DFT results

r²SCAN+rVV10 gives MoO3·2H2O (space group P21) an atomic volume of 10.7 Å³/atom.

r²SCAN+rVV10 predicts that BaSn(BO3)2 (space group Pa-3) has a formation enthalpy of -2.58 eV atom⁻¹.

DFT-PBEsol predicts that PtGaGe (space group Pnma, no. 62) (wavelength: 633, thickness: 10) has a chroma in the L*a*b* color space of 3, a solar absorptance of a flat surface of 33 %, a T<sub>vis</sub> (daylight, 10 nm thick film) of 26 %, a bandwidth of hyperbolic dispersion of 0.00 eV and a difference in %R between polarizations (λ = 633 nm) of 3 points.

r²SCAN+rVV10 predicts that ZnAl<sub>2</sub>SiP<sub>4</sub> (space group P-42m, no. 111) has a net spin moment of 0.00 Bohr magnetons per atom.

Experiment gives InTe (I4/mcm) a formation enthalpy of -17.2 kcal/mol (298 K). r²SCAN+rVV10 predicts that InTe (indium(II) telluride) (space group P6<sub>3</sub>/mmc, no. 194) has a formation enthalpy of -0.44 eV atom⁻¹.

r²SCAN+rVV10 gives Ti<sub>2</sub>Ni<sub>2</sub>In (space group P4/mbm, no. 127) a crystallographic density D<sub>x</sub> of 7.47 g/cc, an energy above the convex hull of competing phases of 5 meV per atom, an E<sub>coh</sub> per atom of 4.91 eV atom⁻¹ and a DOS(E<sub>F</sub>) of 0.52 per eV per atom.

In experiments on CuCl (F-43m), the electron mass is 0.5 m_e (quoted handbook value) and the hole mass is 2.01 m_e (from emission band temperature shift, exciton-electron collision emission). r²SCAN+rVV10 predicts that CuCl (copper monochloride) (space group Fm-3m, no. 225) has an electron DOS mass of 0.28 mₑ, a minimum directional electron effective mass of 0.28 mₑ, a largest principal value of the conduction-band effective mass tensor of 0.28 mₑ, a hole density-of-states effective mass of 8.36 mₑ, a smallest principal effective mass of holes of 1.05 mₑ and a largest principal effective mass of holes of 1.05 mₑ.

r²SCAN+rVV10 predicts that CrTeI (space group I4<sub>1</sub>md, no. 109) has a largest principal effective mass of holes of 1.20 mₑ, a vertical energy spacing from the valence band edge to the next band below of 0.00 eV, a minimum CB to CB+1 separation ΔE<sub>min</sub> around the CBM of 0.00 eV and a minimum VB1–VB2 splitting over states near the VBM of 0.00 eV.

DFT (r2SCAN) gives Ba<sub>2</sub>ThZrO<sub>6</sub> (space group P4/mbm, no. 127) a formation enthalpy of -3.58 eV atom⁻¹.

r²SCAN+rVV10 gives KCuO2 (space group Cmcm) a calculated band gap E<sub>g</sub> of 1.25 eV.

DFT (r2SCAN) predicts that MgTi<sub>4</sub>InC<sub>2</sub> (space group P-6m2, no. 187) has a lowest zone-center optical phonon frequency of 67 cm⁻¹ and a highest zone-centre vibrational wavenumber excluding the longitudinal-optical (LO) shift of 625 cm⁻¹.

r²SCAN+rVV10 gives Ba<sub>3</sub>Ag<sub>2</sub>Te<sub>4</sub> (space group Cm, no. 8) a vertical energy spacing from the valence band edge to the next band below of 0.08 eV, a minimum CB to CB+1 separation ΔE<sub>min</sub> around the CBM of 0.15 eV, a minimum VB1–VB2 splitting over states near the VBM of 0.08 eV, an absolute CBM offset between spin channels of 0.00 eV and a depth of the highest opposite-spin valence state below the valence band maximum of 0.00 eV.

r²SCAN, of the electrons alone, at long wavelengths gives Li<sub>2</sub>NbSbO<sub>6</sub> (space group P-1, no. 2) a real part of the refractive index of 1.909 and a birefringence δ of 0.340.

Boltzmann equation in r²SCAN predicts that LaB<sub>2</sub>N<sub>3</sub> (space group Cm, no. 8) (temperature: 300) has a κ<sub>l</sub>,avg at T = 300 K (r²SCAN) of 24.5 W/(m·K), a lattice thermal conductivity along the least conductive direction at 300 K (BTE, r2SCAN) of 20.83 W/(m·K), an anisotropy factor κ<sub>lat</sub>(max)/κ<sub>lat</sub>(min) at T = 300 K from the BTE with the r2SCAN meta-GGA of 1.35, a r2SCAN Boltzmann-equation mean phonon linewidth relative to frequency at 300 K of 1.2 % and a ratio of coherence conductivity κ<sub>c</sub> to total lattice thermal conductivity κ<sub>L</sub> at 300 K (BTE with the r2SCAN functional) of 1 %.

r²SCAN+rVV10 predicts that LaTiOS2 (space group Pnma) has an atomic volume of 18.0 Å³/atom.

r²SCAN+rVV10 gives OsGaAl (space group P4/nmm, no. 129) a crystallographic density D<sub>x</sub> of 11.48 g/cc, an energy above the convex hull of competing phases of 25 meV per atom and an E<sub>coh</sub> per atom of 5.49 eV atom⁻¹.

DFT (r2SCAN) gives Sr2MgNi3N3 (space group Amm2) a formation enthalpy of -0.53 eV atom⁻¹.

r²SCAN+rVV10 predicts that PbBiTe<sub>4</sub> (space group P-3m1, no. 164) has a calculated minimum vertical gap between the valence and conduction bands of 0.64 eV.

In the lab, SnWO4 (β, P213) shows a band gap of 2.7 eV (approximate). hybrid DFT (HSE06) predicts that SnWO4 (space group Cc) has a calculated band gap E<sub>g</sub> of 1.98 eV.

DFT (r2SCAN) predicts that RuPtP (space group F-43m, no. 216) has an atomic volume of 14.4 Å³/atom.

DFT (r2SCAN) gives BaAl<sub>2</sub>O<sub>4</sub> (barium aluminum oxide) (space group I-4, no. 82) an optical permittivity ε<sub>opt</sub> of 2.73, a lowest zone-center optical phonon frequency of 103 cm⁻¹, an ω<sub>max</sub>(Γ) with LO–TO splitting of 951 cm⁻¹ and an average polar-mode frequency ⟨ω⟩ of 136 cm⁻¹.

r²SCAN+rVV10 predicts that CsRbO (space group R3m, no. 160) has an atomic volume of 29.4 Å³/atom.

DFT-PBEsol predicts that LaNi<sub>5</sub>Sb<sub>3</sub> (space group Cmcm, no. 63) has a formation enthalpy of -0.43 eV atom⁻¹.

derived from perturbation theory for the dielectric response (r²SCAN) predicts that PdPtGe<sub>2</sub>Se<sub>2</sub> (space group P2<sub>1</sub>, no. 4) has a mean Born effective charge Z* of palladium of -2.06 e and a maximum principal refractive index n<sub>max</sub> of 4.79.

phonons alone in PBEsol, at 300 K gives Zr2NSe (space group P63/mmc) an electron λ<sub>mfp</sub>(300 K) of 6.4 nm.

r²SCAN+rVV10 predicts that CsBi<sub>2</sub>ClF<sub>6</sub> (space group Amm2, no. 38) has a net spin moment of 0.00 Bohr magnetons per atom.

r²SCAN+rVV10 gives CsAuS (space group Cmcm, no. 63) a crystallographic density D<sub>x</sub> of 6.21 g/cc, an energy above the convex hull of competing phases of -37 meV per atom and an E<sub>coh</sub> per atom of 3.45 eV atom⁻¹.

optB86b-vdW gives SnSiP (space group P-3m1) a formation enthalpy of -0.06 eV atom⁻¹.

DFT-PBEsol gives LaCu2Al2 (space group I4/mmm) a crystallographic density D<sub>x</sub> of 5.84 g/cc and a DOS(E<sub>F</sub>) of 0.63 per eV per atom.

r²SCAN+rVV10 predicts that Ag<sub>2</sub>InRhF<sub>8</sub> (space group P2, no. 3) has a crystallographic density D<sub>x</sub> of 5.57 g/cc, an energy above the convex hull of competing phases of 63 meV per atom and an E<sub>coh</sub> per atom of 3.73 eV atom⁻¹.

hybrid DFT (HSE06) gives SrHgTi<sub>2</sub>O<sub>6</sub> (space group R3, no. 146) a calculated band gap E<sub>g</sub> of 3.03 eV.

hybrid DFT (HSE06) predicts that CFKO₃Zn (space group #174) has a calculated band gap E<sub>g</sub> of 6.30 eV.